Y2V2O7 [Fd-3m], +2.25% biaxial strain in the (111) plane
functional: SevenNet-0 (machine-learned potential)
mean atomic volume: 12.0 Å³ per atom

Hg₄ZnSe₄Te [Imm2, no. 44], -1% (001) biaxial strain
functional: SevenNet-l3i5 (machine-learned potential)
mean atomic volume: 30.3 Å³ per atom

Hf₃VFe₄ [P4/mmm, no. 123]
functional: r²SCAN
remark: doubtful
mean atomic volume: 15.0 Å³ per atom

Mg₄PdCu₂ [R3̄m, no. 166]
functional: r²SCAN
mean atomic volume: 17.2 Å³ per atom

Pr₂Fe₂O₃Se₂ [I4/mmm, no. 139], -3% (001) biaxial strain
functional: GGA-PBEsol
mean atomic volume: 14.9 Å³ per atom

TlNbOBr₄ [C2, no. 5], -0.8% (010) biaxial strain
functional: rev-vdW-DF2
mean atomic volume: 26.8 Å³ per atom

NbCoNiAl [F4̄3m, no. 216]
functional: GGA-PBEsol
mean atomic volume: 12.8 Å³ per atom

ZnV₂O₄ [I4₁/amd, no. 141], +3% (001) biaxial strain
functional: GGA-PBEsol
mean atomic volume: 10.5 Å³ per atom
experiment: unstrained ZnV2O4 (Fd-3m): volume 10.62 Å³/atom (diffraction)

ordered PtGe₀.₅Sn₀.₅ [Fdd2, no. 43]
functional: r²SCAN
mean atomic volume: 18.6 Å³ per atom

Ag8Pb [I4/mmm]
functional: r²SCAN
mean atomic volume: 18.5 Å³ per atom

C6H18N8O6Se2 [P-1]
functional: rVV10
mean atomic volume: 9.3 Å³ per atom

BaSiN₂O₈ [C2/m, no. 12]
functional: GGA-PBEsol
mean atomic volume: 10.7 Å³ per atom

Ir₂In₅ [C2/c, no. 15]
functional: HSE12s
mean atomic volume: 20.4 Å³ per atom

HgPt₅Pd₂ [I4/mmm, no. 139]
functional: r²SCAN
mean atomic volume: 15.7 Å³ per atom

CuHg₂GaSe₃S [Cm, no. 8]
functional: PET-OMat-S (machine-learned potential)
mean atomic volume: 25.5 Å³ per atom

TiMo₃ [Fm3̄m, no. 225], +1% (111) biaxial strain
functional: MACE-MPA-0 (machine-learned potential)
mean atomic volume: 15.9 Å³ per atom

Ir₇RhNi₂ [P3m1, no. 156]
functional: PET-OMat-S (machine-learned potential)
mean atomic volume: 13.9 Å³ per atom

Mn₅Ni [P6̄2m, no. 189]
functional: MEAM (force field)
mean atomic volume: 12.2 Å³ per atom

C₈H₁₈As₂O₄ [C2/m, no. 12], P = 4 GPa
functional: PET-MAD-S 1.6+D3(BJ) (machine-learned potential)
mean atomic volume: 8.5 Å³ per atom

carbon dioxide [P4₂/mnm, no. 136], starting from the P41212 structure
functional: DFT-LDA
mean atomic volume: 12.3 Å³ per atom
experiment: CO2 (Pa-3): volume 14.82 Å³/atom (150 K, diffraction)

Sn₂Si₄GeC [Pm, no. 6]
functional: GGA-PBEsol
mean atomic volume: 20.7 Å³ per atom

fcc argon [Fm3̄m, no. 225]
functional: r²SCAN+D3(BJ)
mean atomic volume: 37.1 Å³ per atom

tin(IV) fluoride [C2/c, no. 15], P = 2 GPa
functional: rVV10
mean atomic volume: 11.5 Å³ per atom
experiment: SnF4 (I4/mmm) at ambient pressure: volume 13.01 Å³/atom (diffraction)

CuAu-ordered InGaP2 [P-4m2], -1.2% biaxial strain in the (001) plane
functional: GFN1-xTB (tight binding)
mean atomic volume: 23.8 Å³ per atom

Sc4AsSb2Bi [P2/m], at 1.5 GPa
functional: r²SCAN
mean atomic volume: 24.2 Å³ per atom

Cd₂Be₃O₅ [I4̄m2, no. 119]
functional: HSE
mean atomic volume: 9.9 Å³ per atom

FeNi₄Zn₂Sn [P4/mmm, no. 123]
functional: DFT-LDA
remark: not the ground state
mean atomic volume: 11.8 Å³ per atom

Rb₂WBr₆ [Fm3̄m, no. 225]
functional: PET-OMat-S (machine-learned potential)
mean atomic volume: 35.2 Å³ per atom
experiment: volume 32.06 Å³/atom (diffraction)

YbAg₂P₂ [P3̄m1, no. 164]
functional: GGA-PBEsol
mean atomic volume: 18.7 Å³ per atom

CoPd₅ [Cmmm, no. 65]
functional: EAM (force field)
mean atomic volume: 14.2 Å³ per atom

Ru₇Rh₂Ni [P3m1, no. 156], -4.5% (0001) biaxial strain
functional: r²SCAN
mean atomic volume: 12.5 Å³ per atom

AgAuI₄ [C2/m, no. 12]
functional: r²SCAN+D3(BJ)
mean atomic volume: 37.9 Å³ per atom